Calculated properties

crystal, symmetry, case, expt., functional, remark, result
CoSnPb, No. 127, "m/n superlattice, m = 1, n = 1", -, HSE06, doubtful: it includes the strain energy of another functional's geometry, formation energy from the elements 0.4 eV/atom
Cr8InGa, No. 83, "m/n superlattice, m = 1, n = 1", -, PBEsol, not the ground state; doubtful, reflectance at 589 nm 62.55 %; refractive index at 589 nm 4.758; refractive index at 193 nm 1.564; absorption index k at 193 nm 2.175
Rb2AgP, No. 63, -, -, PET-OMAD-S (machine-learned potential), -, cell volume per atom 30 Å3/atom
BaSrAu2As2, No. 164, "m/n superlattice, m = 1, n = 1", -, r²SCAN, -, formation energy from the elements -1.1 eV/atom
SnPbBiSbO4Cl2, Cm, 2 + 2 superlattice, -, LAK, -, formation energy from the elements -1.6 eV/atom
FeCoPt2Ni2, No. 187, "m/n superlattice, m = 1, n = 1", -, PBEsol+SOC, -, average DOS within approximately ±0.4 eV of the Fermi level 1.026 states/eV per atom; largest single-site spin moment (m_max) 2.866 μ_B; largest magnitude of the atomic orbital moment μ_L 0.114 μ_B
SrAuBi, No. 186, -, -, LAK, -, calculated band gap E_g 0.0 eV
SnGeSe4, No. 17, "m/n superlattice, m = 2, n = 2", -, MVS, -, electron effective mass m* 0.72 mₑ
NbNi, No. 123, -, -, SevenNet-l3i5 (machine-learned potential), doubtful: it relaxed to a cell whose proportions differ from the given one's by over 8%, elastic stiffness coefficient c44 95.93 GPa; frequency of the highest optical mode at Γ in the computed cell 252.3 cm^-1; ν_H 0.399; longitudinal sound speed in the polycrystalline material 5.896 km s⁻¹; polycrystalline transverse sound velocity 2.421 km s⁻¹; Debye temperature Θ_D from the average sound velocity 334.3 K
hcp Pd, P63/mmc, -, Pd (Fm-3m): volume 14.75 Å³/atom (diffraction), PET-OMAD-S (machine-learned potential), -, cell volume per atom 15 Å3/atom
BaCu2O2, No. 141, -, -, HSE06, -, formation energy from the elements -1.5 eV/atom
Co4PtNi, No. 191, -, -, EAM (force field), -, elastic stiffness coefficient c44 30.25 GPa; ν_H 0.365; longitudinal sound speed in the polycrystalline material 4.954 km s⁻¹; polycrystalline transverse sound velocity 2.287 km s⁻¹; Debye temperature Θ_D from the average sound velocity 340.1 K